Within r2SCAN, Pb₃ZrSn₂O₉ (Cm) (remark: doubtful: it includes the strain energy of another functional's geometry) is found to have a formation energy from the elements of -2.0 eV/atom.
Within SevenNet-l3i5 (machine-learned potential), Ti₂Rh₅Cu₂Al₅ (P4mm) is found to have a formation energy from the elements of -0.8 eV/atom.
Within PBEsol, Ge₂SiC (Cm) is found to have a formation energy from the elements of 0.3 eV/atom.
BiSe₂ (C2/m) was studied in vdW-DF-cx (remark: doubtful: it includes the strain energy of another functional's geometry), where its formation energy from the elements equals -0.3 eV/atom.
HfSnNbS₆ (P3m1) was studied in PBE+D3(BJ), where its formation energy from the elements equals -1.1 eV/atom.
InAlO₃ (Cm) was studied in MACE-MPA-0+D3(BJ) (machine-learned potential), where its formation energy from the elements equals -2.4 eV/atom.
Pt₂Al₃ (P-3m1) was studied in SevenNet-0 (machine-learned potential), where its formation energy from the elements equals -1.0 eV/atom. Experimentally, it has a formation enthalpy of -475 kJ/mol (quoted from the de Boer and Pretorius compilations).
Within PBE+U, EuRe4B4 (P42/n) is found to have a formation energy from the elements of -0.2 eV/atom.
Within PBE, Fe₃S₄ (Fd-3m) is found to have a formation energy from the elements of -0.4 eV/atom.
Mg₂ScTaO₆ (P4/mmm) was studied in SevenNet-l3i5 (machine-learned potential), where its formation energy from the elements equals -2.5 eV/atom.
HfZrMn₂Si₂ (P-62m) was studied in SevenNet-l3i5 (machine-learned potential), where its formation energy from the elements equals -0.7 eV/atom.
Within PBEsol, Sr₃NiIrO₆ (R-3c) is found to have a formation energy from the elements of -2.0 eV/atom.
Mn5In3B (P63/mcm) was studied in PBE, where its formation energy from the elements equals 0.2 eV/atom.
Within PBEsol+D3(BJ), Au2Mg (I4/mmm) is found to have a formation energy from the elements of -0.5 eV/atom.
Within PBE, Ta₂O₅ (Pmmn) (remark: doubtful: it includes the strain energy of another functional's geometry) is found to have a formation energy from the elements of -2.8 eV/atom. Experimentally, Ta2O5 (phase not stated) has a formation enthalpy of -489 kcal/mol (298 K).
Within PBEsol, Ti7V (P-6m2) is found to have a formation energy from the elements of 0.1 eV/atom.